Simulation summary

tantalum niobium hafnium carbide TaNb2HfC4 (space group P3m1, No. 156); PET-OMat-S (machine-learned potential); volume 13.8 Å³ per atom
zinc-blende BeSe; HLE16; computed smallest direct gap 5.042 eV [experimental value: smallest direct gap 5.5 eV (zincblende, direct gap at zone centre)]
Al3Ti3In2 intermetallic (space group Amm2, No. 38), on the lattice of Mg3Ti3In2; PBEsol; mean distance to the nearest neighbour 2.854 Å; mean distance from the Al site to its 12 nearest neighbours 3.006 Å
In6GaSbAs6 (space group R3m, No. 160); r2SCAN; volume 28.6 Å³ per atom
ordered InGaTe0.5S2.5 (space group Cm, No. 8); PBEsol+D3(BJ); hole mass (harmonic mean over directions) 0.495 m_e
Sr3BPO3 (space group P6_3/mmc, No. 194); MACE-MPA-0 (machine-learned potential); volume 19.1 Å³ per atom [experimental value: volume 19.02 Å³/atom (diffraction)]
calcium lead oxide Ca2Pb3O8 (space group C2/m, No. 12); r2SCAN; energy of formation -1.72 eV per atom
Ti2WRh3 (space group P4/mmm); vdW-DF3-opt1; density of states within about 0.2 eV of the Fermi level 0.895 states/eV per atom
sodium cadmium phosphide NaCdP (space group F-43m, No. 216); PBEsol; shear modulus (Hill average) 30.08 GPa; Young's modulus (Hill average) 75.40 GPa; elastic constant C11 96.88 GPa; elastic constant C12 28.01 GPa; elastic constant C44 27.48 GPa; Poisson's ratio (Hill average) 0.253
Rb2MnF4 (space group I4/mmm); LDA (remark: not the ground state); largest spin moment on one atom 4.449 μB
SbAsS3 (space group Pmn2_1, No. 31); PET-OMAD-S+D3(BJ) (machine-learned potential) (remark: without LO-TO splitting); top optical phonon 352 cm⁻¹
Rb2Ra2SO2 (space group C2/m, No. 12); r2SCAN (remark: doubtful); hole mass (harmonic mean over directions) 1.246 m_e
Y4AsN3 (space group Pm-3m, No. 221); HSE06; energy of formation -1.40 eV per atom
PdCuZn4 intermetallic (space group C2/m, No. 12); PBEsol; bulk modulus 133 GPa
barium cobalt nickel arsenide BaCoNiAs2 (space group I-4m2, No. 119), on the lattice of BaCoNiP2; r2SCAN; lowest optical phonon at the zone centre (negative if imaginary) 113.4 cm⁻¹
lutetium titanium oxide Lu2TiO5 (space group Cmcm, No. 63); r2SCAN; computed band gap 3.34 eV
RhIn2 intermetallic (space group Cmc2_1, No. 36), -3% uniaxial strain along [001]; MACE-MPA-0 (machine-learned potential); energy relative to the unstrained cell 3.494 meV/atom; uniaxial stress, positive in tension -1.628 GPa
ordered Sc0.6Al0.4N (space group R-3m, No. 166); CHGNet 0.3.0+D3(BJ) (machine-learned potential) (remark: without LO-TO splitting); top optical phonon 704 cm⁻¹
ScZr3 intermetallic (space group P4/mmm, No. 123); PBEsol; elastic Debye temperature 267.8 K
strontium lanthanum yttrium fluoride SrLaYF8 (space group C2, No. 5); HSE06; computed band gap 9.08 eV
9R-BaRuO3 (space group R-3m), +1.6% uniaxial strain along [0001], other dimensions held; PET-MAD-S 1.6 (machine-learned potential) (remark: without LO-TO splitting); top optical phonon 597 cm⁻¹ [experimental value: unstrained BaRuO3 (9-layer polytype, R-3m): highest zone-centre phonon 625 cm⁻¹ (single crystal, 300 K, Raman scattering)]
cesium magnesium lead chloride Cs2MgPbCl6 (space group Fm-3m, No. 225); vdW-DF3-opt1; computed smallest direct gap 4.051 eV
RbKSe5 (space group Cm); PBEsol; mean electron mass 0.32 electron masses
molybdenum tantalum oxide MoTaO4 (space group P-42_1m, No. 113); PBEsol; shear modulus (Hill average) 114.9 GPa; Young's modulus (Hill average) 302.2 GPa; elastic constant C11 381.6 GPa; elastic constant C12 284.4 GPa; elastic constant C13 189.8 GPa; elastic constant C33 379.3 GPa